Simulation summary

GGA-PBEsol run on beta-Co finished: bulk modulus B0 = 244 GPa [experiment: bulk modulus 182 GPa (300 K)]
PET-OMat-S (machine-learned potential) run on TaNb4P5 (C2/m, No. 12) finished: bulk modulus B0 = 161 GPa
rigid-ion Morse (force field) run on Mg3ZnSi2O8 (Pmc21, No. 26) finished: bulk modulus B0 = 123 GPa
MACE-MPA-0 (machine-learned potential) run on Ru3PtNi8 (C2/m, No. 12) finished: bulk modulus B0 = 231 GPa
GGA-PBEsol run on NbSi3C4 (P-4m2, No. 115) finished: bulk modulus B0 = 210 GPa
GGA-PBE run on La3AlP (Pm-3m) finished: bulk modulus B0 = 48 GPa
SevenNet-l3i5 (machine-learned potential) run on Ba3TaTi2O9 (P4/mmm, No. 123) finished: bulk modulus B0 = 138 GPa
MACE-MPA-0 (machine-learned potential) run on ZrCrN2 (P4/mmm, No. 123) finished: bulk modulus B0 = 218 GPa
SevenNet-0 (machine-learned potential) run on Ga2AlP3 (P3m1) finished: bulk modulus B0 = 75 GPa
PET-MAD-S 1.6 (machine-learned potential) run on Ti2HfCN2 (C2/c, No. 15) finished: bulk modulus B0 = 238 GPa
MACE-MPA-0 (machine-learned potential) run on HfNb2TiSi4 (R3m, No. 160) finished: bulk modulus B0 = 122 GPa
MACE-MPA-0 (machine-learned potential) run on Ga2LuAlO6 (R3, No. 146) finished: bulk modulus B0 = 177 GPa
GGA-PBEsol run on CuAl3 (Pm-3m, No. 221) finished: bulk modulus B0 = 100 GPa
GGA-PBEsol run on Ga4Sb3P (P-43m, No. 215), same cell size and shape as In4Sb3P finished: bulk modulus B0 = 18 GPa
PET-OMat-S (machine-learned potential) run on Sn2Ge3Si3 (Cm, No. 8) finished: bulk modulus B0 = 57 GPa
SevenNet-l3i5 (machine-learned potential) run on MnFe2PdNi2 (Cm) finished: bulk modulus B0 = 142 GPa